Computed values

Task: estimate the vdW-DF-cx result for PtTe2 [P-3m1].
Answer: N(E) within ~0.2 eV of E_F 0.449 states/eV per atom, unscreened plasma energy averaged over polarisation directions 4.716 eV, in-plane Drude plasma frequency 4.846 eV, ω_p ∥ c 4.446 eV, direction-averaged ρλ 16.21 10⁻¹⁶ Ω m² and ρ_0λ within the basal plane 15.86 10⁻¹⁶ Ω m²
Measurements on it find a plasma energy of 3.43 eV (in the basal plane, at 10 K, from infrared reflectivity, on a single crystal).

Task: estimate the PBEsol result for Li3La [P4/mmm].
Answer: N(E) within ~0.2 eV of E_F 1.524 states/eV per atom, average Fermi velocity 1.940 10⁵ m/s and energy relative to the Fm-3m phase 73.76 meV atom⁻¹

Task: estimate the PBEsol result for Al4PNS3 [P-6m2] (remark: doubtful).
Answer: N(E) within ~0.2 eV of E_F 0.161 states/eV per atom

Task: estimate the rSCAN result for cubic calcium ruthenium trioxide [#221] (remark: doubtful: the run may have ended in a false, metastable or unconverged electronic or spin state).
Answer: N(E) within ~0.2 eV of E_F 0.982 states/eV per atom and maximum local spin moment 0.000 μ_B

Task: estimate the PBEsol result for Ti2GaSi [#194].
Answer: N(E) within ~0.2 eV of E_F 0.578 states/eV per atom

Q: What does PBEsol give for W2NbSi6 [C2/m]?
A: The N(E) within ~0.2 eV of E_F is 0.248 states/eV per atom.

Q: What does PBEsol give for Ta3Al5 [#47]?
A: The N(E) within ~0.2 eV of E_F is 0.497 states/eV per atom.

Task: estimate the PBE result for NdFeSi [P4/nmm].
Answer: N(E) within ~0.2 eV of E_F 1.689 states/eV per atom, spin polarization ratio near the Fermi energy 51.26 % and maximum local spin moment 3.073 μ_B

Q: What does PBE+rVV10L give for fluorite-type tin dioxide?
A: The N(E) within ~0.2 eV of E_F is 0.013 states/eV per atom.

Task: estimate the PBEsol result for VWO5 [#107] (at a pressure of 6 GPa).
Answer: N(E) within ~0.2 eV of E_F 0.303 states/eV per atom

Task: estimate the rSCAN result for Mn3Co3Sn2 [P-4m2].
Answer: N(E) within ~0.2 eV of E_F 0.531 states/eV per atom, spin polarization ratio near the Fermi energy -16.09 % and maximum local spin moment 3.464 μ_B

Task: estimate the optB88-vdW result for PtPd3Ni2Si3 [#38] (uniaxial [001] strain of +1%).
Answer: N(E) within ~0.2 eV of E_F 0.212 states/eV per atom